DFT results

Q: What does MACE-MPA-0 (machine-learned potential) give for In2Sr3O6 (space group I4/mmm) (-1.5% isotropic strain within the (001) plane)?
A: The volume is 16.0 Å^3/atom.

Task: estimate the r2SCAN+D4 result for C10H2I2O2S2 (space group P21/c).
Answer: orientationally averaged effective hole mass (harmonic average) 1.466 m0

Task: estimate the DFT-LDA result for TaMnSe5 (space group P21/m) (spins ferromagnetic).
Answer: calculated band-gap energy 0.00 eV

Task: estimate the GGA-PBEsol result for FePt2 (space group I41/amd) (spins ferromagnetic).
Answer: net spin moment 1.20 μ_B/atom

Q: What does SevenNet-l3i5 (machine-learned potential) give for Pd8Fe3 (space group C2/m)?
A: The E_form is -0.06 eV/atom.

Q: What does GGA-PBEsol give for Ni4Pt7 (space group P-1) (+1% isotropic strain within the (010) plane)?
A: The longest Pt bond length in the first coordination shell is 2.760 Å and the ε_⊥ (normal to the (010) plane) is -0.990 %.

Q: What does MS2 give for cubic HfPbO3?
A: The volume is 14.0 Å^3/atom.
When HfPbO3 (Pbam) is measured, the volume is 13.97 Å³/atom (diffraction).

Q: What does LDA+U give for gaspéite (NiCO3) (uniaxial strain ∥ [1-100]: +2%) (remark: not the ground state)?
A: The net spin moment is 0.40 μ_B/atom.

Q: What does PET-OMat-S (machine-learned potential) give for GaCd5Mn2 (space group Pbam) (lattice fixed to that of Mn2Zn5Ga)?
A: The bulk modulus is 292 GPa.

Q: What does HSE give for CsBiSSe (space group R3m) (+1.6% biaxial strain in the (0001) plane, other dimensions held)?
A: The mean NN distance is 3.072 Å, the d_min(Cs–first shell) is 3.510 Å and the longest Cs bond length in the first coordination shell is 3.652 Å.

Task: estimate the HSE06+D3 result for C5H4N2O3S2 (space group P-1) (at 2 GPa).
Answer: volume 10.1 Å^3/atom
In experiments on C5H4N2O3S2 (P-1) at ambient pressure, the volume is 11.38 Å³/atom (293 K, diffraction).

Task: estimate the LDA+U result for CrLi2RbO4 (space group I-42m) (spin-polarized, FM).
Answer: net spin moment 0.12 μ_B/atom

Q: What does DFT-LDA give for ZnS (space group P3m1) (+2% isotropic strain within the (10-10) plane)?
A: The calculated minimum direct band gap is 1.710 eV.
In the lab, unstrained ZnS (zincblende, F-43m) shows a band gap of 3.54 eV (300 K, direct).

Task: estimate the rev-vdW-DF2 result for SbOCl (space group P4/nmm).
Answer: median energy of optical transitions 5.266 eV

Q: What does GGA-PBEsol give for Mg2Hf2SbAs (space group Cmcm) (-1% biaxial strain in the (001) plane)?
A: The volume is 20.8 Å^3/atom.

Task: estimate the vdW-DF2 result for ordered AlSn0.5Ge0.5SbTe4 (space group Pm) (remark: doubtful: it includes the strain energy of another functional's geometry).
Answer: E_form -0.14 eV/atom